DFT results

| formula | space group | system | measured | theory | remark | result |
|---|---|---|---|---|---|---|
| 3R-MoSSe | R3m | sheet, 4-layer | - | PBE+D3(BJ) | doubtful | electron work function 3.58 eV |
| orthorhombic Cu$_3$Ni$_2$ (001) | Immm | 12.4 Å thick | - | PBEsol | doubtful | near-Fermi-level density of states (DOS, window half-width ≈ 0.2 eV) 0.873 states/eV per atom |
| ordered Mg$_{0.5}$Zn$_{0.5}$Sn$_3$O$_4$ | - | sheet | - | HSE06@PBE | doubtful | ionization potential 6.05 eV |
| 3R-CaSi$_2$ | R$\bar{3}$m | $\mathrm{Ga_{Si}}$ center, 1-in-32 doping, with -1.2% equibiaxial strain parallel to (0001) | - | PBEsol | - | a 3.764 angstrom; lattice parameter c 15.74 angstrom; average nearest-neighbor distance at the 3-coordinate dopant site 2.439 angstrom; relative change in volume per atom -0.035 % |
| NbSSe | R3m | sheet, 3 layers | - | rev-vdW-DF2 | doubtful | electron work function 5.85 eV |
| trigonal ordered Ga$_{0.5}$Al$_{0.5}$As$_{0.5}$Sb$_{0.5}$ (11$\bar{2}$0) | P3m1 | 6.3 Å thick | - | PET-OMat-S (machine-learned potential) | - | specific surface energy 0.49 J/m2 |
| monoclinic CuZr$_2$ (110) | C2/m | 12.0 Å thick | - | PBEsol | - | electron work function 3.45 eV |
| monoclinic ordered W$_{0.5}$Mo$_{0.5}$Te$_2$ | P2$_1$/m | $\mathrm{V_{Te}}^{0}$ center (site 4 of 4), pure-element reservoirs, 24-atom supercell | - | PET-OMAD-S (machine-learned potential) | doubtful: it includes the strain energy of another functional's geometry | formation enthalpy 2.02 eV |
| rhombohedral ordered Sc$_{0.75}$Al$_{0.25}$N (11$\bar{2}$0) | R$\bar{3}$m | 7.8 Å thick | - | PBE | - | ionization potential 3.38 eV |
| orthorhombic O$_8$PtRu$_3$ | Cmmm | - | - | SevenNet-l3i5 (machine-learned potential) | - | isotropic shear modulus μ (Hill approximation) 86.48 GPa; Young's modulus (Voigt–Reuss–Hill average) 231.9 GPa; ν (Hill average) 0.341 |
| trigonal ordered Hf$_{0.75}$Zr$_{0.25}$S$_2$ | P$\bar{3}$m1 | $\mathrm{V_{S}}^{0}$ center (site 2 of 4), pure-element reservoirs, 36-atom supercell | - | PET-OMat-S (machine-learned potential) | doubtful: it includes the strain energy of another functional's geometry | formation enthalpy 2.75 eV |
| 2-MnP$_4$ | P$\bar{1}$ | - | a = 5.861, b = 5.104, c = 5.836 Å (diffraction, on the paper's own axes) | PBE | - | a 5.112 angstrom; unit-cell parameter b 5.836 angstrom; lattice parameter c 5.867 angstrom |